Calculated properties

At the DFT-PBEsol level, HfPt₂Ag [I4/mmm] shows an enthalpy of formation of -0.8 eV per atom.
According to SevenNet-l3i5 (machine-learned potential), Mg₈Cu₂AlZn [P422] has a mean atomic volume of 19 Å3/atom.
According to DFT-PBEsol, TiWP [Pmmn] has a polycrystalline longitudinal sound velocity of 5.862 km/s, a shear sound speed (polycrystalline) of 3.101 km/s and a Debye characteristic temperature from elastic data of 422.4 K.
At the MACE-MPA-0 (machine-learned potential) level, BaSrAuAs [F4̄3m] shows a mean atomic volume of 31 Å3/atom.
According to DFT-HSE06, BaAg₂SiSe₂Te₂ [C2] has a cell length a of 10.23 Å, a b of 8.576 Å, a cell parameter along the c axis of 7.278 Å, a volumetric mass density of 5.567 g/cm³, a mean nearest-neighbour (NN) spacing of 2.582 Å and a lattice angle β of the conventional cell of 132.1 degrees.
According to DFT-PBEsol, MgY₄Zn₂Al [R3̄m] has a lowest Γ-point phonon frequency excluding acoustic modes (imaginary reported as negative) of 80.29 cm⁻¹, a ρph(300 K) in the ab plane of 52.15 micro-ohm cm, a phonon-limited resistivity along the c axis at 300 K of 64.53 micro-ohm cm, a λ of 0.491 and an average distance an electron travels between collisions at 300 K of 2.840 nm.
Measurements on AgNO3 (Pbca) find a volume of 12.97 Å³/atom (diffraction). At the DFT-PBEsol level, AgNO₃ [R3̄c] shows a mean atomic volume of 13 Å3/atom.
At the DFT-r2SCAN level, Mo₂Si₃C₅ [R3m] ((0001)-plane biaxial strain: -1%) shows an electronic density of states near the Fermi level (within about 0.2 eV) of 0.365 states/eV per atom, a strain energy per atom of 3.253 meV atom⁻¹ and an average in-plane stress (σxx + σyy)/2 (tensile > 0) of -4.888 GPa.
At the DFT-HSE06 level, Ca2La4Sn2CN [I4/mmm] shows a computed band-gap energy of 0.0 eV.
According to DFT-HSE06, LaAgZnGa₂ [I4̄m2] has a mean atomic volume of 21 Å3/atom.
According to DFT (LDA), HfPt₅Al₄ [P4/mmm] (remark: doubtful: it includes the strain energy of another functional's geometry) has an enthalpy of formation of -1.0 eV per atom.
At the DFT-HSE06 level, Nb3B2 [P4/mbm] (on the lattice of V3B2) shows an electronic density of states near the Fermi level (within about 0.2 eV) of 0.194 states/eV per atom.
At the DFT-r2SCAN level, Sr2AuP [Fm-3m] shows an enthalpy of formation of -1.0 eV per atom.
Experimentally, Sn3O4 (P21/c) has a band gap of 2.61 eV (nanostructure, diffuse reflectance). According to HSE12s, Sn₃O₄ [P2₁/c] (-1% axial strain in the [001] direction) has a computed band-gap energy of 2.5 eV.
At the PET-OMat-S (machine-learned potential) level, Bi₂OTe₂ [Cmc2₁] shows a lowest Γ-point phonon frequency excluding acoustic modes (imaginary reported as negative) of 23.69 cm⁻¹.
At the WC level, ordered Ba₀.₅Ca₀.₅S [P6₃/mmc] shows a mean atomic volume of 27 Å3/atom.
According to DFT-HSE06, BaAu₂SnS₂Se₂ [C2] (remark: without LO-TO splitting) has a top zone-centre optical mode of 335 cm⁻¹.
At the DFT-r2SCAN level, ordered AlP₀.₈₇₅As₀.₁₂₅ [F4̄3m] shows a volumetric mass density of 2.529 g/cm³, a mean nearest-neighbour (NN) spacing of 2.377 Å, a cell length a of 11.01 Å and an avg. NN distance at the Al site (4 neighbors) of 2.383 Å.
At the mBEEF level, Ta2InC [R3m] shows an enthalpy of formation of -0.4 eV per atom.
According to DFT (LDA), IrPdSi [F-43m] has an electronic density of states near the Fermi level (within about 0.2 eV) of 0.356 states/eV per atom and an avg. Fermi velocity vF of 8.454 10⁵ m/s.
According to SCAN0, Ba₃SrNb₂O₉ [P3̄m1] has a computed band-gap energy of 5.6 eV.
According to DFT-r2SCAN, ordered In₀.₈Al₀.₂P₀.₂As₀.₈ [Imm2] has an electron band mass of 0.05 m_e.
According to DFT-r2SCAN, ordered PtS₀.₅Se₀.₅ [P4̄m2] has a mean atomic volume of 20 Å3/atom.
At the DFT (LDA) level, Li3SeH [Pm-3m] shows a mean atomic volume of 12 Å3/atom.